compound, symmetry, case, lab value, functional, remark, result
B2 ruthenium monoaluminide, -, -, volume = 13.39 Å³/atom (diffraction), revPBE, -, volume 13.8 Å³ per atom
Hf2N5Ti2Zr, Cm, +1.2% biaxial strain parallel to (010), -, DFT-PBE, doubtful, energy relative to the unstrained cell 5.357 meV/atom
MgO2Zn, P3m1, +2% biaxial strain parallel to (0001), -, PET-OMAD-S (machine-learned potential), -, volume 12.0 Å³ per atom
CrSbS3, -, sheet, -, DFT-PBEsol, doubtful, work function 5.09 eV
AlCo8Ta3, R3m, -, -, DFT-PBE, -, volume 12.5 Å³ per atom
cubic perovskite caesium magnesium fluoride, -, -, -, SCAN, -, volume 14.5 Å³ per atom
Br4CdHg, -, "2D sheet, uniaxially strained in-plane by +3.2%, normal to a shortest lattice vector", -, PBE+D3(BJ), -, ionization potential 7.04 eV
Co4Ge7Hf2Sc2, I4/mmm, -, -, DFT-PBE, -, net magnetic moment 0.00 μB per atom
Ba2CuTe3, P-6, external pressure of 2 GPa, -, PBE+D3(BJ), doubtful, density of states at the Fermi level 1.357 states/eV per atom
MnP-type palladium monogermanide, Pnma, -2.25% axial strain along [001] at fixed cross-section, -, DFT-PBE, -, mean distance to the nearest neighbour 2.514 Å; shortest distance from Ge to its first shell of neighbours 2.514 Å; longest distance from Ge to its first shell of neighbours 2.973 Å
CoNiSi4, C2/m, "(001) biaxial strain, ε_∥ = -2.4%, ε_⊥ = 0", -, DFT (r2SCAN), -, density of states within about 0.4 eV of the Fermi level 0.154 states/eV per atom
AlGaN2, P3m1, -, -, DFT-PBE, without LO-TO splitting, highest zone-center phonon frequency 684 cm⁻¹
FeIrO6Sr3, R-3c, -, -, PBE+U, -, "calculated gap between filled and empty bands at the mesh's k-points, which can be wider than the band gap (0 if under 0.1 eV) 1.33 eV"
CsCl-type caesium iodide, -, -, "band gap = 6.4 eV (B2 (CsCl type), at zero pressure)", PBEsol+D3(BJ), -, calculated smallest direct gap 3.940 eV
Sr2HfRuO6, I4/m, -1.2% uniaxial strain along [110], -, DFT-PBE, -, volume 13.0 Å³ per atom
MoW3, P2/m, under +4.5% shear between [001] and [010], -, DFT-PBE, doubtful: the differences between the cells may be largely numerical noise or rounding, density of states within about 0.2 eV of the Fermi level 0.475 states/eV per atom; mean Fermi velocity 7.454 10⁵ m/s
GeHf3O8, P2/m, -, -, DFT (r2SCAN), -, density 8.748 g/cm³; mean distance to the nearest neighbour 1.994 Å; lattice constant a 4.709 Å; lattice constant b 3.142 Å; lattice constant c 9.443 Å; β of the conventional cell 90.90 °
thallium bismuth disulfide, R-3m, -3.6% uniaxial strain parallel to [11-20], "unstrained TlBiS2 (R-3m): volume = 26.59 Å³/atom (295 K, diffraction)", DFT (LDA), -, volume 25.1 Å³ per atom
bismuth triselenide, Pnma, -, "Bi2Se3 (R-3m): optical gap = 0.29 eV (295 K, onset of interband absorption in infrared transmittance)", HSEsol, -, calculated band gap 1.34 eV
HfO6Sr2Ti, P4/mmm, external pressure of 6 GPa, -, DFT (r2SCAN), -, change in volume -3.036 %
α-germanium(IV) nitride, -, -1.6% biaxial strain parallel to (0001), "unstrained Ge3N4 (Fd-3m): highest zone-centre phonon = 854 cm⁻¹ (polycrystal, Raman)", DFT (r2SCAN), without LO-TO splitting, highest zone-center phonon frequency 918 cm⁻¹
MoSTe, R3m, -0.8% biaxial strain parallel to (0001), -, r²SCAN+D3(BJ), -, lattice constant a 3.325 Å; lattice constant c 19.75 Å; density 6.737 g/cm³; mean distance to the nearest neighbour 2.513 Å; shortest distance from Mo to its first shell of neighbours 2.418 Å; longest distance from Mo to its first shell of neighbours 2.704 Å
Hf2S4Se2Zr, -, 2D sheet, -, HSE06@PBE, -, electron affinity 4.66 eV
Cu5Ni, C2/m, "(001) biaxial strain, ε_∥ = +2%, ε_⊥ = 0", -, EAM (force field), -, "energy relative to the unstrained cell 9.737 meV/atom; mean in-plane stress, positive in tension 6.460 GPa"
WC-type NbN, P-6m2, +2% uniaxial strain along [1-100], -, PET-MAD-S 1.6 (machine-learned potential), -, "energy relative to the unstrained cell 5.755 meV/atom; uniaxial stress, positive in tension 8.413 GPa"
Fe3PdNi2, C2/m, -, -, DFT-PBEsol, -, density of states within about 0.2 eV of the Fermi level 0.841 states/eV per atom; spin polarisation near the Fermi level -56.39 %; largest spin moment on one atom 2.715 μB
MgO5Zn4, Cm, -0.5% biaxial strain parallel to (100), -, DFT-PBEsol, -, "energy relative to the unstrained cell 0.401 meV/atom; mean in-plane stress, positive in tension -0.933 GPa"
DyNiSb, F-43m, -, volume = 20.92 Å³/atom (diffraction), MACE-MPA-0 (machine-learned potential), -, volume 21.5 Å³ per atom
C4Hf3Ti3, P3m1, -, -, MACE-MPA-0 (machine-learned potential), -, lowest optical phonon at the zone centre (negative if imaginary) -35.80 cm⁻¹
bismuth scandium oxide, P4mm, external pressure of 4 GPa, -, DFT (LDA), -, calculated band gap 1.08 eV
CdSnPbCl6, P312, -, -, DFT-PBEsol, doubtful, hole mass (harmonic mean over directions) 0.864 m_e
Ba2HgIn2O6, R-3m, -, -, DFT-PBEsol, -, mean electron effective mass 0.21 electron masses